First-principles data

pyrite-type platinum diantimonide, -1.5% biaxial strain in the (001) plane / mBEEF / cell volume per atom 22 Å³/atom; vs measured: unstrained PtSb2 (Pa-3): volume = 22.28 Å³/atom (diffraction)
NbAs (niobium arsenide) [I4₁md], -1% biaxial strain in the (110) plane / HISS / cell volume per atom 17 Å³/atom; vs measured: unstrained NbAs (I41md): volume = 17.39 Å³/atom (diffraction)
Br₃Sn [C2/m] / r²SCAN+D3(BJ) / cell volume per atom 40 Å³/atom
InGa4AlP6 [P3m1] / r²SCAN+SOC / cell volume per atom 21 Å³/atom
Mg₂PbS₂Se [C2/m] / r2SCAN / cell volume per atom 21 Å³/atom
Ag₃CaGa [I4mm] / HSE06 / cell volume per atom 22 Å³/atom
Cd₅HgSTe₅ [P3m1] / PBEsol / cell volume per atom 33 Å³/atom
CaZrO₃ (calcium zirconate) [R3̄] / PBEsol+U / cell volume per atom 14 Å³/atom; vs measured: CaZrO3 (Pm-3m): volume = 12.99 Å³/atom (diffraction)